Calculated properties

ZnMn4S8 in F-43m, cubic by DFT (PBEsol) → highest magnetic moment on any atom 1.24 μ_B, magnetization 0.00 T, FM stabilisation energy against the most favourable competing order -16 meV per magnetic atom
barium zincate (BaZnO2) in P3_221, trigonal by HSE06 hybrid DFT → E_f -2.11 eV/atom
ZrMnFePt5 in P4/mmm, tetragonal by r2SCAN meta-GGA → magnetic moment 0.16 Bohr magnetons per atom
Si3H3OBr7·2H2O in P1, triclinic by r2SCAN+D4 → computed band gap E_g 4.65 eV
K2PtP2 in Cmcm, orthorhombic by r2SCAN+rVV10 → mean atomic volume 25.7 Å³/atom
perovskite YTiO3 in Pnma, orthorhombic by DFT (PBE) → mean atomic volume 11.7 Å³/atom [experiment: volume 11.55 Å³/atom (293 K, diffraction)]
LiBH4 in Cmc21 by r2SCAN meta-GGA → E_f -0.35 eV/atom [experiment: LiBH4 (Pnma): formation enthalpy -0.318 eV/atom (298 K)]
BaCuSi2O6 in I4/mmm by r2SCAN meta-GGA → mean atomic volume 13.9 Å³/atom [experiment: BaCuSi2O6 (I41/acd): volume 14.07 Å³/atom (293 K, diffraction)]
MoSI in P-1, triclinic by HSE06 hybrid DFT → computed band gap E_g 0.59 eV
V3PtC in Pm-3m by r2SCAN meta-GGA → bulk elastic modulus 226 GPa
PuCrH8 in P4/nnc, tetragonal by r2SCAN meta-GGA → calculated density 6.80 g/cm³, decomposition energy (negative if stable) 133 meV atom⁻¹, cohesive energy 2.65 eV/atom
Na2CaBiH in P4/mmm, tetragonal by HSE06 hybrid DFT → magnetic moment 0.00 Bohr magnetons per atom
LuWN3 in P2_12_12_1, orthorhombic by r2SCAN+rVV10 → calculated density 11.49 g/cm³, decomposition energy (negative if stable) 6 meV atom⁻¹, cohesive energy 6.70 eV/atom
cesium platinide (Cs2Pt) in P6_3/mmc, hexagonal by HSE06 hybrid DFT → mean atomic volume 39.7 Å³/atom
La2PtSi3 in Pmma, orthorhombic by r2SCAN meta-GGA → mean atomic volume 22.0 Å³/atom
Te4O11F2 in C2, monoclinic by r2SCAN meta-GGA → bulk elastic modulus 117 GPa
monoclinic silver(I) carbonate by r2SCAN+D4 → calculated density 6.25 g/cm³, decomposition energy (negative if stable) -87 meV atom⁻¹ [experiment: density 6077 kg/m³ (298 K)]
low-cristobalite aluminum orthophosphate in C222_1, orthorhombic by r2SCAN0 → magnetic moment 0.00 Bohr magnetons per atom
RuNbO4 in Cmmm, orthorhombic by r2SCAN meta-GGA → highest magnetic moment on any atom 0.58 μ_B, magnetization 0.00 T, abs((N_↑ − N_↓)/(N_↑ + N_↓)) at E_F 0.0 %, FM stabilisation energy against the most favourable competing order -11.3 meV per magnetic atom
KRuO3 in R-3c by r2SCAN meta-GGA → E_f -1.40 eV/atom
NaGdTi2O6 in Pmn2_1, orthorhombic by r2SCAN+U (remark: the magnetic order is undecided) → magnetic moment 0.70 Bohr magnetons per atom
LiNiIn2 in Fm-3m, cubic by r2SCAN meta-GGA → magnetic moment 0.00 Bohr magnetons per atom
rock-salt hafnium mononitride in Fm-3m, cubic by r2SCAN meta-GGA → E_f -1.88 eV/atom [experiment: formation enthalpy -88.2 kcal/mol (B1, 298 K)]
CuFeBr4 in P-42c, tetragonal by r2SCAN+rVV10 → maximal altermagnetic spin-splitting energy 0.31 eV, mean altermagnetic spin-splitting energy ⟨ΔE⟩ 0.032 eV, E(lowest non-altermagnetic order) − E(lowest altermagnetic order) 2.5 meV per magnetic atom
PtHfTe in P4/nmm, tetragonal by r2SCAN meta-GGA → calculated density 12.98 g/cm³, decomposition energy (negative if stable) 158 meV atom⁻¹, cohesive energy 5.70 eV/atom, DOS at the Fermi level 0.26 per eV per atom
lanthanum tantalate (LaTaO4) in Cmc2_1, orthorhombic by PBEsol, harmonic → lowest Γ-point optical phonon frequency (PBEsol, negative if imaginary) 55 1/cm, ω_max(Γ) (PBEsol, no NAC) 816 1/cm, lowest phonon frequency at cell-doubling q-points (PBEsol, negative if imaginary) -34 1/cm, largest imaginary phonon frequency from PBEsol (shown as negative, 0 if none) -34 1/cm, maximum phonon frequency (PBEsol) 891 1/cm [experiment: LaTaO4 (P21/c): highest zone-centre phonon 832 cm⁻¹ (polycrystal, 97.5% dense, infrared reflectivity fit)]
MnTi2O4 in Cmcm, orthorhombic by r2SCAN+U → highest magnetic moment on any atom 4.26 μ_B, magnetization 0.00 T, FM stabilisation energy against the most favourable competing order -35 meV per magnetic atom
Os3IrAlSi3 in R3, rhombohedral, spin-restricted by r2SCAN+rVV10 → mean atomic volume 13.5 Å³/atom
HfRuGe in Ima2, orthorhombic by DFT (PBE) → E_f -0.74 eV/atom
potassium disulfate (K2S2O7) in Cm, monoclinic by HSE06 hybrid DFT → computed band gap E_g 7.07 eV
K2NaGaP2 in Ibam by r2SCAN+rVV10 → magnetic moment 0.00 Bohr magnetons per atom
LaRhGe in P2_13, cubic by the RPA on formation and cohesion (on PBEsol's orbitals) → energy of formation from the elements within the RPA -0.82 eV/atom